Calculated properties

[HSE06] Y3NbRu4 intermetallic (P4/mmm): volume = 18.3 Å³ per atom
[Stillinger-Weber (force field)] ordered CdS0.5Te0.5 (R3m): volume = 29.1 Å³ per atom
[HSE06] YSeF (Pnma): volume = 22.0 Å³ per atom [expt.: volume = 21.28 Å³/atom (diffraction)]
[r2SCAN] TaAu intermetallic (P4/nmm), under uniaxial strain of +2.4% in the [100] direction: volume = 17.7 Å³ per atom
[r2SCAN] cobalt platinum silicide CoPtSi4 (P4/mmm): volume = 14.1 Å³ per atom
[PBEsol] baddeleyite-type NbNO (P21/c): volume = 10.6 Å³ per atom [expt.: volume = 10.65 Å³/atom (diffraction)]
[EAM (force field)] Au3Al intermetallic (Imm2) (remark: doubtful: it relaxed to a cell whose proportions differ from the given one's by over 8%): volume = 17.1 Å³ per atom
[PET-MAD-S 1.6 (machine-learned potential)] CaGe2Zn2 (I4/mmm): volume = 19.3 Å³ per atom [expt.: volume = 19.23 Å³/atom (diffraction)]
[PET-OMat-S (machine-learned potential)] scandium gallium phosphide Sc2GaP (Cmcm): volume = 19.6 Å³ per atom
[HSE06+D3(BJ)] hafnium platinum sulfide HfPt3S8 (P-3m1), +3% biaxial strain parallel to (0001): volume = 18.5 Å³ per atom
[r²SCAN+D3(BJ)-ATM] WPt2Cu intermetallic (Pmmm): volume = 14.3 Å³ per atom
[r2SCAN] Cs2SeF2Br2Cl2 (Fmmm): volume = 30.8 Å³ per atom
[BLYP] SrMgCu2 intermetallic (R-3m): volume = 24.2 Å³ per atom
[TM] RhAl (R-3m): volume = 13.2 Å³ per atom
[OFR2] Y4PNS2 (P2/m): volume = 19.5 Å³ per atom
[LDA] magnesium nitride Mg3N2 (R-3c): volume = 11.9 Å³ per atom
[r2SCAN] Li2YScSe3S (Pm): volume = 21.2 Å³ per atom
[PBEsol+U] lead titanium oxide PbTiO3 (Imma): volume = 13.2 Å³ per atom [expt.: PbTiO3 (P4mm): volume = 12.68 Å³/atom (298 K, diffraction)]
[TPSS] half-Heusler TiPtGe (F-43m), +1.5% biaxial strain in the (110) plane: volume = 17.9 Å³ per atom
[PBEsol] ScNbMoGa intermetallic (P4mm), +1% biaxial strain parallel to (110): volume = 17.3 Å³ per atom
[SCAN+rVV10] β-V2O5 (P21/m): volume = 11.0 Å³ per atom [expt.: V2O5 (Pmmn): volume = 12.80 Å³/atom (292 K, diffraction)]
[HSE06] CsKAl2Pb2 (P4mm): volume = 35.1 Å³ per atom
[PBEsol] Cs3H2F (Immm): volume = 28.8 Å³ per atom
[PBEsol] Ag2CuAuGa8 intermetallic (I4/mmm): volume = 18.1 Å³ per atom